1. Ni2IrCoSi8 (space group R-3m, rhombohedral), +2% uniaxial strain along [0001], other dimensions held: DFT (PBEsol) near-Fermi-level density of states (DOS, window half-width ≈ 0.4 eV) 0.218 states/eV per atom, strain energy Es 4.952 meV per atom, σ (uniaxial, tension positive) 5.609 GPa
2. Si7C4Ge3 (space group Imm2, orthorhombic), -3% biaxial strain in the (001) plane: DFT (PBE) near-Fermi-level density of states (DOS, window half-width ≈ 0.4 eV) 0.154 states/eV per atom
3. Nb7TaP8 (space group Fmm2, orthorhombic): DFT (PBEsol) near-Fermi-level density of states (DOS, window half-width ≈ 0.4 eV) 0.281 states/eV per atom
4. Mo2Nb2Hf2C5 (space group Cm, monoclinic), -1.6% biaxial strain in the (001) plane: r2SCAN meta-GGA near-Fermi-level density of states (DOS, window half-width ≈ 0.4 eV) 0.331 states/eV per atom, strain energy Es 9.950 meV per atom, average of the two in-plane principal stresses (tension taken as positive) -8.183 GPa
5. 1T-FeCl2 (space group P-3m1, trigonal): r2SCAN meta-GGA near-Fermi-level density of states (DOS, window half-width ≈ 0.4 eV) 0.654 states/eV per atom, largest local spin magnetic moment μ_spin 3.522 μ_B; vs experimental value: FeCl2 (R-3m): ordered moment = 4.5 μB (for Fe, neutron diffraction)
6. La4Mn3FeSi4 (space group I-42m): DFT (PBE) near-Fermi-level density of states (DOS, window half-width ≈ 0.4 eV) 0.945 states/eV per atom, degree of spin polarisation around EF -40.72 %, largest local spin magnetic moment μ_spin 1.776 μ_B
7. RhPtO4 (space group Pmmm), -1.2% biaxial strain in the (001) plane: optB88-vdW near-Fermi-level density of states (DOS, window half-width ≈ 0.4 eV) 0.544 states/eV per atom
8. TiIr3O8 (space group C2/m), at 2.5 GPa: DFT (PBEsol) near-Fermi-level density of states (DOS, window half-width ≈ 0.4 eV) 0.406 states/eV per atom
9. SbB5N6 (space group P-6m2, hexagonal): PBE+D3(BJ) near-Fermi-level density of states (DOS, window half-width ≈ 0.4 eV) 0.136 states/eV per atom
10. Zn5NiO6 (space group P3m1, trigonal), +2% biaxial strain in the (0001) plane: DFT-LDA near-Fermi-level density of states (DOS, window half-width ≈ 0.4 eV) 0.195 states/eV per atom, degree of spin polarisation around EF -71.25 %, largest local spin magnetic moment μ_spin 1.525 μ_B
11. TiTa3Si8 (space group C222, orthorhombic), +2.4% uniaxial strain along [010]: LAK near-Fermi-level density of states (DOS, window half-width ≈ 0.4 eV) 0.278 states/eV per atom, strain energy Es 7.228 meV per atom, σ (uniaxial, tension positive) 6.574 GPa
12. Sn4Ge7Si (space group P3m1), -1.6% biaxial strain in the (0001) plane: optB88-vdW near-Fermi-level density of states (DOS, window half-width ≈ 0.4 eV) 0.147 states/eV per atom